First-principles data

(201) GeMn3Ni4 surface [P4/mmm] / r²SCAN / E_vac − EF: 4.55 eV
NOsRe3 [P-6m2] / r²SCAN / mass density: 20.14 g/cm^3 / energy relative to competing phases: 27 meV/atom / cohesive energy per atom: 7.18 eV/atom / electronic DOS g(EF): 0.43 per eV per atom
CMgN2 [P6_3/mmc] / r2SCAN+rVV10 / bulk modulus: 109 GPa
O7Sr3Tc2 [I4/mmm] / HSE / calculated direct band gap: 3.16 eV / mass density: 5.96 g/cm^3 / energy relative to competing phases: -2 meV/atom
GeSe2 [Pna2_1] / r2SCAN+rVV10 / net magnetic moment μ: 0.00 μB/atom
Nb2Ni3P4 [Cmce] / r2SCAN+rVV10 / E_form: -0.54 eV/atom
Pd6Sn2Ge [P-6] / r²SCAN / E_form: -0.50 eV/atom
Co2Na2O6W [R3m] / r2SCAN+U / mass density: 5.08 g/cm^3
(10-1) CdHf2O5 surface [Cc] / r²SCAN (remark: may be polar) / surface energy σ: 1.34 J m-2
Hf2Ni9Sn [P4/mmm], (001) surface, no spin / GGA-PBEsol / surface energy σ: 2.10 J m-2
Mn3MoNbP5 [Pmn2_1] / r2SCAN+rVV10 / mass density: 5.98 g/cm^3 / energy relative to competing phases: 17 meV/atom / cohesive energy per atom: 4.80 eV/atom / electronic DOS g(EF): 0.45 per eV per atom
Fe3Ta [P4/mmm] / r²SCAN / maximum local magnetic moment: 2.79 Bohr magnetons / saturation magnetization: 1.18 T / abs((N_↑ − N_↓)/(N_↑ + N_↓)) at EF: 12 % / E(lowest non-FM order) − E(FM): 101 meV per magnetic atom
rock-salt YN [Fm-3m], (100) surface / r²SCAN / surface energy σ: 1.13 J m-2
As2PdS4 [P2_1/c] / r2SCAN+rVV10 / mass density: 4.17 g/cm^3 / energy relative to competing phases: 9 meV/atom / cohesive energy per atom: 3.52 eV/atom
BaN2Zr [I-42d] / r²SCAN / bulk modulus: 86 GPa
PdAuIn2 [Fm-3m] / r2SCAN+rVV10 / G: 16 GPa / E: 47 GPa
Ga2IrO5 [P2/m] / r²SCAN / net magnetic moment μ: 0.04 μB/atom
AuBiO5S [P2_1/c] / r2SCAN+rVV10 / mass density: 7.21 g/cm^3 / energy relative to competing phases: 93 meV/atom / cohesive energy per atom: 4.14 eV/atom
BHMg2O4 [P2_1] / the RPA on the volume (on r2SCAN's orbitals) / RPA equilibrium volume: 12.74 Å³/atom
CaNiB [P4/nmm], no spin / r²SCAN / mass density: 3.62 g/cm^3 / cohesive energy per atom: 4.58 eV/atom / electronic DOS g(EF): 0.767 per eV per atom
(1-10) CuH9In4O12 surface [P1] / r2SCAN+rVV10 / surface energy σ: 0.92 J m-2
ordered GeSe0.5S0.5 [P2_1/m] / HSE / calculated direct band gap: 1.30 eV / calculated band gap in the presence of spin-orbit coupling: 0.81 eV [lab value: GeSe0.5S0.5 (alloy, Pnma): smallest direct gap 1.38 eV (polarised absorption and photoreflectance), band gap 1.28 eV (optical absorption)]
CuFeGaO5Rh [Cmc2_1] / r2SCAN+U+rVV10 / bulk modulus: 167 GPa
CNCl [Pmmn] / r²SCAN / mean atomic volume: 21.0 Å³/atom [lab value: volume 21.63 Å³/atom (diffraction)]